Calculated properties

formula; symmetry; system; theory; remark; result; measured
TiNi2Ga; #123; (001)-plane biaxial strain: +1.6%; MS1; -; "DOS within ~0.2 eV of EF 0.750 states/eV per atom; average vF 2.748 10⁵ m/s; strain energy per atom 3.868 meV per atom; mean in-plane stress (negative in compression) 3.210 GPa"; -
HfZrTiSe6; Cm; +2% uniaxial strain along [100]; GAM; doubtful: the gap is so narrow that the bands may be crossed or inverted; theoretical lowest direct band-gap energy E_dir 0.180 eV; -
FePd2PtNi4; P2/m; -; GGA-PBEsol; doubtful: it relaxed to a cell whose proportions differ from the given one's by over 8%; "DOS within ~0.4 eV of EF 1.157 states/eV per atom; spin polarisation near the Fermi level -48.80 %; maximum local spin moment 3.135 μB; relative energy vs. Pmmm ordering 3.037 meV per atom"; -
ZnGa2SnN4; #6; -; GGA-PBEsol; doubtful: the gap is so narrow that the bands may be inverted; direction-averaged hole mass mh (harmonic mean) 0.178 mₑ; -
orthorhombic molybdenum hexafluoride; -; +0.75% strain applied along the [001] axis; r²SCAN+D3(BJ); doubtful: the pseudopotential, basis or grid may have caused an error; "cell parameter a 9.178 Å; lattice parameter b 8.391 Å; cell parameter along the c axis 4.911 Å; mass density 3.687 g/cm3"; "MoF6 (Pnma): a = 9.559, b = 8.668, c = 5.015 Å (diffraction, on the paper's own axes); unstrained MoF6 (orthorhombic, Pnma): density 3.519 g/cm³ (77.16 K)"
HfCu4Zn; F-43m; -; vdW-DF-C09; -; theoretical band gap 0.00 eV; -
Tl2SnF6; #225; -; GGA-PBEsol; -; "Hill-averaged Poisson ratio 0.369; isotropic aggregate VP 2.069 km/s; transverse sound velocity vt of the polycrystalline aggregate 0.941 km/s; θD from elastic constants 120.9 K"; -
Sr6SbP5; #157; -; GGA-PBEsol; -; formation energy per atom -1.02 eV per atom; -
zinc-blende CdSe; F-43m; -; HSE; -; theoretical band gap 1.49 eV; band gap 1.7 eV (zincblende, 300 K)
Ni5FeCo4; #123; with the lattice vectors of Mn5FeCo4; GGA-PBEsol; -; "elastic tensor component C44 126.9 GPa; maximum local spin moment 2.819 μB"; -
La2FeScSe6; Fm-3m; on the lattice of La2FeAlSe6; r²SCAN; doubtful; magnetic moment per atom 0.10 μB/atom; -
C5H16N2O10P2; #2; 0.5 GPa; optPBE-vdW; doubtful; direction-averaged hole mass mh (harmonic mean) 8.257 mₑ; -
TiFeGa; #107; -; PET-OMat-S (machine-learned potential); -; "Voigt–Reuss–Hill shear modulus 43.85 GPa; VRH Young's modulus 118.0 GPa; elastic tensor component C11 144.2 GPa; elastic tensor component C12 115.3 GPa; elastic tensor component C13 112.1 GPa; elastic tensor component C33 179.4 GPa"; -
Mg2SnS4; #121; -; SG4; -; θD from elastic constants 229.6 K; -
Hf8Pd4As3P; #8; -; r²SCAN; -; cell volume per atom 18.3 Å^3/atom; -
SmCo2P2; I4/mmm; +1.6% uniaxial strain along [001]; BEEF-vdW; -; magnetic moment per atom 1.43 μB/atom; -